formula	symmetry	case	theory	remark	result	measured
lithium hexafluoroplatinate(IV) (Li<sub>2</sub>PtF<sub>6</sub>)	#136	(100) facet, 9.3 Å thin film	HISS	-	theoretical minimum direct band gap 2.086 eV	-
ZrGe<sub>2</sub>O<sub>6</sub>	-	(10-11) thin film, ~12 Å thick, indexed on the ordered crystal's axes	SOGGA	-	theoretical minimum direct band gap 3.249 eV	-
Be<sub>3</sub>ZnCd<sub>2</sub>Se<sub>3</sub>Te<sub>3</sub>	#157	(10-10) facet, 12.2 Å thin film	sX-LDA	-	theoretical minimum direct band gap 2.391 eV	-
LiBaBi	P4/nmm	-	DFT (r2SCAN)	-	theoretical minimum direct band gap 0.466 eV	-
Li2PtBr6	P-31m	sheet, 2 layers	r2SCAN+D3(BJ)	-	theoretical minimum direct band gap 2.076 eV	-
ordered In$_{0.2}$Ga$_{0.2}$Al$_{0.6}$Sb	R3m	-	HISS	-	theoretical minimum direct band gap 1.085 eV; hole effective mass m<sub>h</sub>* harmonically averaged over directions 0.191 m₀	-
AgZn<sub>2</sub>AlSe<sub>4</sub>	#121	(100) facet, 11.5 Å thin film	HISS	-	theoretical minimum direct band gap 2.490 eV	-
BiAlO<sub>3</sub>	#62	(100) facet, 8.1 Å thin film	DFT (r2SCAN)	-	theoretical minimum direct band gap 2.952 eV	-
cesium borohydride (CsBH<sub>4</sub>)	#216	-	GW (G0W0 from r2SCAN)	-	theoretical minimum direct band gap 8.781 eV	-
SrAu<sub>2</sub>SiSe<sub>4</sub>	#23	(100) facet, 13.1 Å thin film	DFT (r2SCAN)	-	theoretical minimum direct band gap 2.120 eV	-
AgCd<sub>2</sub>GaSe<sub>4</sub>	#121	-	HISS	-	theoretical minimum direct band gap 1.802 eV; hole effective mass m<sub>h</sub>* harmonically averaged over directions 0.373 m₀	AgCd2GaSe4 (Pmn21): band gap = 1.7 eV (293 K, optical absorption edge)
Li<sub>3</sub>BrI<sub>2</sub>	#44	(100) facet, 10.9 Å thin film	HSE12s	-	theoretical minimum direct band gap 5.479 eV	-
Na2LiPSe4	I-4	(100) surface, 3.6 Å film	PBEsol+D3(BJ)	-	theoretical minimum direct band gap 2.119 eV	-
Sr<sub>5</sub>Se<sub>4</sub>Te	#87	(001) facet, 9.4 Å thin film	HSEsol	-	theoretical minimum direct band gap 2.970 eV	-
ordered MoS$_{0.5}$Se$_{0.5}$Te	Cm	-	SCAN+rVV10	-	theoretical minimum direct band gap 1.217 eV	-
vacancy-ordered double perovskite Cs2HfBr6	Fm-3m	(111) surface, 18.7 Å film	HSE12s	-	theoretical minimum direct band gap 4.646 eV	-
ReTe2	P-1	sheet, 2 layers	DFT (LDA)	-	theoretical minimum direct band gap 0.918 eV	-
YScCTe	#186	(11-20) facet, 9.2 Å thin film	hybrid DFT (HSE06)	-	theoretical minimum direct band gap 1.079 eV	-
Mg<sub>2</sub>Nb<sub>2</sub>O<sub>7</sub>	#12	-	DFT (PBEsol)	-	theoretical minimum direct band gap 3.532 eV	-
GaAl<sub>4</sub>PAs<sub>4</sub>	#44	-	HSEsol	-	theoretical minimum direct band gap 2.121 eV	-
Pb<sub>2</sub>CdSeTe<sub>2</sub>	#12	(110) facet, 8.3 Å thin film	vdW-DF3-opt2	-	theoretical minimum direct band gap 1.329 eV	-
TiSn<sub>3</sub>S<sub>8</sub>	#10	2D form, layer number N = 1	DFT (LDA)	-	theoretical minimum direct band gap 0.867 eV	-
strontium peroxide (SrO<sub>2</sub>)	#71	(110) facet, 9.1 Å thin film	GW (G0W0 from r2SCAN)	doubtful	theoretical minimum direct band gap 5.747 eV	-
CuGe2P3	Cc	(010) surface, 17.0 Å film	HSEsol	-	theoretical minimum direct band gap 0.931 eV	bulk CuGe2P3 (E1, F-43m): optical gap = 0.9 eV (powder, 300 K, diffuse reflection)